ScGe2SbSe5 (P3m1) | hybrid DFT (HSE06) | theoretical E_gap 1.0 eV
wurtzite AlP (P63mc) | PBE0@PBE | theoretical E_gap 3.3 eV [experiment: AlP (F-43m): band gap 2.4 eV (300 K)]
indium(II) telluride (R3m, rhombohedral) | HSE06@PBE | theoretical E_gap 0.7 eV [experiment: InTe (tetragonal TlSe-type, I4/mcm): band gap 0.4 eV (77 K, scanning tunnelling spectroscopy)]
In6Ga2Te7S (Amm2) | r²SCAN+rVV10 | theoretical E_gap 0.2 eV
ordered GaP₀.₄As₀.₆ (Cm, monoclinic), +4.5% [100] uniaxial strain | DFT (PBEsol) | theoretical E_gap 0.5 eV [experiment: unstrained GaP0.4As0.6 (alloy, F-43m): band gap 1.91 eV (300 K)]
MgKCsSe₂ (P4̄m2, tetragonal) | GW (G0W0 from LDA) | theoretical E_gap 2.6 eV
Sn3Si (P-4m2), +0.8% uniaxial strain along [110] | PBEsol+D3(BJ) | theoretical E_gap 0.0 eV
Nd2NiO4 (I4/mmm), -1% biaxial strain in the (110) plane | LAK | theoretical E_gap 0.0 eV
IrCo₂ (I4/mmm, tetragonal), lattice fixed to that of Co₂Cu | DFT-LDA | theoretical E_gap 0.0 eV
ordered Zn₁.₅Cd₁.₅Sb₂ (P4̄2m, tetragonal), at 6 GPa | hybrid DFT (HSE06) | theoretical E_gap 0.0 eV
HgZnMgTe₃ (Imm2, orthorhombic), +1% biaxial strain parallel to (001) | DFT (r2SCAN) | theoretical E_gap 1.1 eV
NbHf₂TiSi₄ (Pmmm, orthorhombic), under +1.2% shear between [010] and [001] | DFT (PBEsol) | theoretical E_gap 0.0 eV